DFT results

[r²SCAN] cubic ordered Sc0.25Al0.75N (space group No. 221): theoretical band gap Eg = 2.58 eV
[HSE] CuBS2 (space group I-42d): theoretical band gap Eg = 2.76 eV; vs expt.: optical gap = 3.61 eV (at an unstated temperature, by diffuse reflectance, on a powder)
[r2SCAN+rVV10] Bi2RuO5 (space group Immm): magnetic moment per atom = 0.00 Bohr magnetons per atom
[r²SCAN] tetragonal Co2MnAs (space group No. 119): cell volume per atom = 12.8 A^3/atom